Within DFT-LDA, normal spinel Mg2SnO4 [Fd-3m] is found to have an average volume per atom of 10.9 A^3/atom.
Within DFT (PBE), orthorhombic SrSnO3 [Pnma] (uniaxially strained by +2% along [010]) is found to have a length of lattice vector a of 5.785 Å, a length of lattice vector b of 8.344 Å, a c lattice constant of 5.740 Å, a density of 6.096 g/cm³, an average nearest-neighbour interatomic distance of 2.183 Å and a shortest bond length from Sr to its first coordination sphere of 2.528 Å. In the lab, SrSnO3 (Pnma) shows a = 4.033 Å (on the paper's own axes). In the lab, unstrained SrSnO3 (perovskite, Pnma) shows a density of 6.434 g/cm³ (from unit-cell volume).
Within DFT (PBE), TaWMo2 [P2/m] is found to have a density of states within about 0.2 eV of the Fermi energy of 0.421 states/eV per atom, a Fermi-surface average of vF of 7.356 10⁵ m/s, a GH of 112.3 GPa, a Hill Young's modulus EH of 293.8 GPa, an isotropic Poisson ratio (VRH) of 0.308 and an isotropic aggregate VP of 5.366 km/s.
RhCo [R-3m] (+3% biaxial strain parallel to (0001)) was studied in DFT (r2SCAN), where its density of states within about 0.2 eV of the Fermi energy equals 0.933 states/eV per atom, its Fermi-surface average of vF equals 4.590 10⁵ m/s, its spin polarization ratio near the Fermi energy equals -57.64 % and its maximum spin magnetic moment on a single atom equals 2.189 Bohr magnetons.
Sc3Y2N5 [I4/mmm] was studied in PET-MAD-S 1.6 (machine-learned potential), where its average volume per atom equals 12.8 A^3/atom.
cubic BaZrO3 (P = 12 GPa) was studied in PET-OMat-S (machine-learned potential), where its average volume per atom equals 14.2 A^3/atom. Experiment gives BaZrO3 (Pm-3m) at ambient pressure a volume of 14.73 Å³/atom (diffraction).
Within DFT (PBEsol), Y2InGaO6 [P-6m2] (-2% biaxial strain parallel to (0001)) is found to have an electron effective mass m* of 0.38 m_0.
Within DFT (PBEsol), MnFeCoIn [F-43m] is found to have an average volume per atom of 13.0 A^3/atom.
Within DFT (PBE), Al2PSb [R-3m] is found to have a density of states within about 0.2 eV of the Fermi energy of 0.384 states/eV per atom and a Fermi-surface average of vF of 8.598 10⁵ m/s.
Within MACE-MPA-0 (machine-learned potential), NaInS2 [R-3m] is found to have a lowest Γ-point phonon frequency excluding acoustic modes (imaginary reported as negative) of 124.2 cm-1.
Within HSE06@PBE, Cd3HgZn2Te6 [P3m1] (P = 3 GPa) is found to have a calculated smallest valence-to-conduction band gap at the same k-point of 1.184 eV.
C36 Laves phase NbCo2 (uniaxially strained by +0.8% along [1-100]) was studied in DFT (r2SCAN), where its average volume per atom equals 12.4 A^3/atom. In experiments on unstrained NbCo2 (Fd-3m), the volume is 12.95 Å³/atom (diffraction).
Within DFT (PBE), GeBiGaTe4 [I-4m2] is found to have a calculated bandgap of 0.00 eV.
WHfSi2O8 [Imm2] was studied in WC, where its calculated bandgap equals 0.17 eV.
A sheet of HfZrSn2Se8 (-1.2% uniaxial strain along a shortest lattice vector) was studied in optB88-vdW, where its WF equals 6.01 eV.
Within DFT (PBE), wurtzite AlP [P63mc] is found to have a density of 2.299 g/cm³, an average nearest-neighbour interatomic distance of 2.384 Å, a length of lattice vector a of 3.891 Å, a c lattice constant of 6.387 Å and an average distance from the P site to its 4 nearest neighbors of 2.387 Å. In the lab, AlP (zincblende, F-43m) shows a density of 2.42 g/cm³ (298 K).
Zr2CP [P4/mmm] was studied in DFT (PBEsol), where its bulk elastic modulus equals 179 GPa.
SrBaTi2O6 [P4/mmm] was studied in hybrid DFT (HSE06), where its calculated bandgap equals 3.08 eV. Measurements on Ba0.5Sr0.5TiO3 (alloy, Pm-3m) find an optical gap of 3.96 eV (film).
Within DFT (PBE), ZrSi5N8 [Pm] (-1.6% biaxial strain in the (100) plane) is found to have a maximum distance from N to its first-shell neighbors of 1.834 Å and a relative change in the (100) interplanar spacing of 1.319 %.
AlN [Fm-3m] was studied in optB88-vdW (remark: without LO-TO splitting), where its top zone-centre optical mode equals 433 cm-1. In experiments on AlN (F-43m), the highest zone-centre phonon is 646 cm⁻¹ (film, infrared spectroscopic ellipsometry).
Within SevenNet-0+D3(BJ) (machine-learned potential), GeSi3O8 [P321] is found to have an average volume per atom of 16.2 A^3/atom.
Within DFT (PBEsol), PbHgSeTe [R3m] (in the CdHgSeTe lattice) (remark: doubtful) is found to have a density of states within about 0.2 eV of the Fermi energy of 0.050 states/eV per atom.
Within SCAN, KScHf2O6 [Amm2] is found to have a hole effective mass mh* harmonically averaged over directions of 1.757 m_0.
Within WC, CrMoC [P3m1] (remark: doubtful: it includes the strain energy of another functional's geometry) is found to have a formation energy per atom of -0.09 eV per atom.
Within DFT (PBEsol), SnPtS4 [P2/m] is found to have a calculated bandgap of 0.60 eV.
TaWGe2 [P4/mmm] was studied in DFT (r2SCAN), where its density of states within about 0.2 eV of the Fermi energy equals 0.715 states/eV per atom and its Fermi-surface average of vF equals 5.197 10⁵ m/s.
Co6Pd [C2/m] (-1% biaxial strain parallel to (100)) was studied in MEAM (force field), where its elastic strain energy equals 2.695 meV per atom and its average of the two in-plane principal stresses (tension taken as positive) equals -3.671 GPa.
Within DFT (PBE), Sc5InN6 [Cmmm] is found to have an electron effective mass m* of 0.26 m_0.
Sr2PbTi3O9 [P4/mmm] (P = 8 GPa) was studied in DFT-LDA, where its calculated smallest valence-to-conduction band gap at the same k-point equals 2.122 eV.
α-Ga2O3 was studied in DFT (PBE), where its calculated smallest valence-to-conduction band gap at the same k-point equals 2.575 eV. When it is measured, the smallest direct gap is 5.3 eV (α (corundum)).
Na2SiO3 [Cmc21] (-1.2% biaxial strain in the (010) plane) was studied in DFT (PBEsol), where its maximum distance from Si to its first-shell neighbors equals 1.690 Å and its relative change in the (010) interplanar spacing equals 0.991 %.
Within HSE06@PBE, HfSn3O8 [Pmmm] is found to have a calculated bandgap of 3.39 eV.